First-principles data

BaSr2CaTe4 (space group P2/m), Bi substituting for Te (next to 2 Ba, 1 Ca and 3 Sr), 1 in 16 by HSE06 hybrid DFT → net spin moment of the cell 1 μB
Cu2GeS3 (space group Imm2), Br substituting for S (next to 2 Cu and 2 Ge), 1 in every 15 substituted by GGA-PBEsol → density of states within about 0.4 eV of the Fermi level 0.168 states/eV per atom
NiAgK2Br6(10-10) surface (space group R-3), film 4.2 angstroms in thickness by DFT-LDA (remark: doubtful: it includes the strain energy of another functional's geometry) → surface energy 0.3 J/m2
SnAg2BeSe4 (space group I-42m), Cu substituting for Be, 1 in every 4 substituted by vdW-DF3-opt2 (remark: doubtful: it includes the strain energy of another functional's geometry) → substitution energy 1.2 eV
Co9Ir5 (space group P3m1) by PBEsol+DMFT → largest lasting moment of a d shell in the paramagnet 0.869 μB, largest instantaneous moment of a d shell 1.652 μB
PtK4P2 (space group R-3m) by HSE12s (remark: doubtful: a missing or small moment may come from starting with too little spin, or none) → density of states within about 0.4 eV of the Fermi level 0.619 states/eV per atom
ordered Cd0.5Hg0.5S0.5Te0.5 (space group Pm), neutral missing Cd atom (next to 2 S and 2 Te), 24-atom cell, chemical potentials of the pure elements by GGA-PBEsol → formation energy 2.4 eV
PdSrSb(100) surface (space group I4_1md), film 6.7 angstroms in thickness by SevenNet-l3i5 (machine-learned potential) → surface energy 0.6 J/m2
CoRh2ScC (space group P4/mmm), Pd substituting for Rh, 1 in every 12 substituted by GGA-PBEsol → density of states within about 0.4 eV of the Fermi level 0.419 states/eV per atom
Co2CuGe2 (space group P2/c), Si substituting for Ge (9-fold site), 1 in every 12 substituted by GGA-PBEsol (remark: doubtful: it relaxed to a cell whose proportions differ from the given one's by over 8%) → density of states within about 0.4 eV of the Fermi level 0.599 states/eV per atom, spin polarisation near the Fermi level -4.14 %, net spin moment of the cell 2.399 μB, largest spin moment on one atom 0.280 μB
CoCs2S2F (space group P-3m1), neutral interstitial Co, 24 atoms per supercell by BLYP (remark: doubtful: the moment doesn't fit the electron count, so bands are partly filled on this k-mesh) → net spin moment of the cell 1.246 μB, largest spin moment on one atom 0.883 μB
hexagonal VCsCl3(11-20) surface, film 7.2 angstroms in thickness by PET-OMat-S+D3(BJ) (machine-learned potential) (remark: not the ground state) → surface energy 0.3 J/m2
hexagonal BaBr2 by evGW0@r²SCAN → calculated smallest direct gap 6.069 eV
RhPt3Al4 (space group R3), neutral Al vacancy (next to 6 Al, 6 Pt and 1 Rh), 32-atom cell, from the pure elements by MS-B86bl (remark: doubtful: it includes the strain energy of another functional's geometry) → formation energy 3.2 eV
Al2BaGe2 (space group I4/mmm) by GGA-PBEsol → lattice constant a 4.264 Å, lattice constant c 12.49 Å [experiment: a = 4.185, c = 13.453 Å (diffraction)]
ordered Mg0.25Zn0.75O (space group Cmcm), neutral missing Zn atom (site 1 of 2), 32 atoms per supercell by GGA-PBEsol → calculated widest gap near the Fermi level 1.618 eV, calculated gap between filled and empty levels 0.000 eV [experiment: Mg0.25Zn0.75O (alloy, wurtzite, P63mc): band gap 3.8 eV (film, 300 K, optical absorption)]
PtCo2Ir(100) surface (space group P4/nmm), film 7.4 angstroms in thickness by HSE06 hybrid DFT (remark: doubtful: the result may owe much to the strain of another method's geometry) → largest spin moment on one atom 2.452 μB
VTiO4, film with its surfaces parallel to the (010) planes, ~8 Å slab cut parallel to the {100} planes of the tetragonal parent structure by HSE06 hybrid DFT → magnetic moment 0.2 μB/atom
W2MoAl8 (space group C2/m), In substituting for Al (next to 7 Al and 5 W), 1 in 24 by optPBE-vdW (remark: doubtful: it includes the strain energy of another functional's geometry) → substitution energy 1.4 eV
IrK2Cl2Br4(001) surface (space group C2/m), film 11.7 angstroms in thickness by HSE06 hybrid DFT → largest spin moment on one atom 0.671 μB
Sn3Ge4 (space group Cm), neutral Ge vacancy (site 4 of 8), 42-atom cell, Sn-rich by rev-vdW-DF2 (remark: doubtful: it includes the strain energy of another functional's geometry) → formation energy 0.9 eV
ZnNi2SrF8 (space group Cmmm), S substituting for F (next to 2 Ni and 1 Zn), 1 in every 32 substituted by GGA-PBEsol → net spin moment of the cell 17 μB, largest spin moment on one atom 1.682 μB
β-CuPd by MS1 → density of states within about 0.4 eV of the Fermi level 1.109 states/eV per atom
PdMg2O4 (space group Imma), Li substituting for Mg (6-fold site), 1 in every 16 substituted by PBE0 → calculated widest gap near the Fermi level 1.868 eV, calculated gap between filled and empty levels 0.855 eV, net spin moment of the cell 1 μB, largest spin moment on one atom 0.200 μB
Sc3AsS2 (space group C2/m), Ge substituting for As, 1 in every 5 substituted by HISS → density of states within about 0.4 eV of the Fermi level 0.327 states/eV per atom
GaCuPdIr (space group F-43m) by HISS → calculated band gap 0.0 eV
Rb2PtBr2I4 (space group I4/mmm), Se substituting for Br, 1 in 8 by r²SCAN+D3(BJ) → net spin moment of the cell 1 μB, largest spin moment on one atom 0.518 μB
AgPdLa2Sb4 (space group P-4m2), Au substituting for Pd, 1 in every 4 substituted by r2SCAN meta-GGA → lattice constant a 4.438 Å, lattice constant c 10.68 Å, mean distance from the doped site to its 4 nearest neighbours 2.856 Å, change in volume per atom 0.315 %
wurtzite ZnS, Rh substituting for Zn, 1 in every 18 substituted by DFT-LDA → net spin moment of the cell 3 μB, largest spin moment on one atom 1.781 μB
ZrRu6P4 (space group P-6m2), neutral P vacancy (6-fold site), 33-atom cell, from the pure elements by GGA-PBEsol → formation energy 4.4 eV
Sn4AgCo2(10-11) surface (space group R-3m), film 3.6 angstroms in thickness by HISS → work function 4.2 eV
ordered CdS0.5Se0.5 (space group Pmmn) by PET-OMAD-S (machine-learned potential) → volume 21 Å³/atom